Computed values

## ordered SrHf<sub>0.5</sub>Ti<sub>0.5</sub>O<sub>3</sub> (space group Pmm2)
DFT (PBEsol) results
mass per unit volume: 6.338 g cm⁻³
average nearest-neighbor distance: 2.087 Å
a: 4.022 Å
lattice parameter b: 7.947 Å

## ReSTe, atomically thin sheet
DFT (PBEsol) results
average nearest-neighbor distance: 2.495 Å
thickness t measured between outermost atomic centres: 3.547 Å
a: 3.196 Å
average Re-site bond length (6 nearest neighbors): 2.570 Å

## YInN<sub>2</sub> (space group P2<sub>1</sub>/m), (010) in-plane biaxial strain of +3%, no out-of-plane cell relaxation
DFT (r2SCAN) results
average nearest-neighbor distance: 2.392 Å
smallest first-neighbour distance of nitrogen: 2.361 Å
longest N–neighbour distance in the first coordination sphere: 2.585 Å

## ordered Mg<sub>0.5</sub>Zn<sub>0.5</sub>Cl<sub>2</sub> (space group C2/m), biaxially strained by +1.6% in the (100) plane
PBEsol+D3 results
atomic volume: 21.1 A^3/atom

## barium tritelluride (space group P-42<sub>1</sub>m)
DFT (PBE) results
atomic volume: 35.8 A^3/atom

## defect chalcopyrite cadmium gallium selenide, biaxially strained by +1.5% in the (001) plane
DFT (PBEsol) results
effective mass of electrons: 0.13 m_0
measured: unstrained CdGa2Se4 (I-4): electron mass = 0.14 m_e (single crystal, 13 K, analysis of measured exciton spectra)

## ZrSiN2O (space group Cc)
SevenNet-l3i5 (machine-learned potential) results
minimum optical phonon frequency ω<sub>min</sub> at the Γ point (imaginary modes negative): 120.0 cm-1

## Ba3ZrTi2O9 (space group Pmm2)
RPBE results
effective mass of electrons: 0.77 m_0

## Li4Rh2HgSi (space group R3m)
DFT (LDA) results
a: 4.163 Å
c: 20.84 Å
mass per unit volume: 7.361 g cm⁻³
average nearest-neighbor distance: 2.445 Å

## VCuI<sub>2</sub>F (space group P2/m)
DFT (LDA) results
atomic volume: 22.1 A^3/atom

## Co<sub>3</sub>NiSi<sub>8</sub> (space group Pm-3m), uniaxial [110] strain of +2%
WC results
density of electronic states g(E) within roughly 0.4 eV on either side of the Fermi level: 0.295 states/eV per atom

## Pt<sub>3</sub>IrGe<sub>2</sub>Si<sub>2</sub> (space group Pm)
PET-OMat-S (machine-learned potential) results
bulk modulus: 168 GPa